Calculated properties

formula  space group  system  expt.  method  remark  result
Hf2ZrTiO8  I-42m  -  -  DFT (r2SCAN)  -  effective mass of electrons 2.76 m₀
Au₂Ni₃Sn₂ intermetallic  Cm, No. 8  -1.6% uniaxial strain along [010]  -  PET-OMat-S (machine-learned potential)  -  strain energy 1.029 meV atom⁻¹; longitudinal stress in uniaxial tension (+) or compression (−) -1.215 GPa
barium magnesium sulfide (BaMgS₂)  R3̄m, No. 166  on the lattice of SrMgS2  -  DFT (PBE)  -  calculated bandgap 1.6 eV
indium aluminum phosphide (In₂AlP₃)  P3m1, No. 156  +0.8% uniaxial strain along [0001]  -  DFT (PBE)  -  harmonic average of the effective mass of holes over crystal directions 0.196 m₀; strain energy 0.505 meV atom⁻¹; longitudinal stress in uniaxial tension (+) or compression (−) 0.940 GPa
Si₂CGe  I4̄2d, No. 122  +2% biaxial strain in the (001) plane  -  DFT (LDA)  -  cell volume per atom 15 Å³/atom
Nb3VO8  Cmmm  -1.2% uniaxial strain along [001]  -  PET-OMat-S (machine-learned potential)  -  cell volume per atom 12 Å³/atom
In2CO  R-3m  -  -  PW91  doubtful: it includes the strain energy of another functional's geometry  enthalpy of formation 0.1 eV per atom
CdGe₂Cl₆  P3̄m1, No. 164  -  -  HSE06@PBE  -  calculated smallest direct gap 3.715 eV
LaAu₂ intermetallic  P6/mmm, No. 191  -  -  DFT (r2SCAN)  -  DOS within ~0.2 eV of EF 0.741 states/eV per atom; ⟨vF⟩ 4.758 10⁵ m/s
perite (PbBiO₂Cl)  -  -  volume = 19.49 Å³/atom (diffraction)  DFT (PBEsol)  -  cell volume per atom 19 Å³/atom
zirconium bismuth antimonide (Zr₅Bi₃Sb)  P6₃/mcm, No. 193  -  -  LAK  -  DOS within ~0.4 eV of EF 0.610 states/eV per atom
YGaAlN3  Cm  -1.5% uniaxial strain along [100]  -  HSE06@PBE  -  calculated bandgap 3.7 eV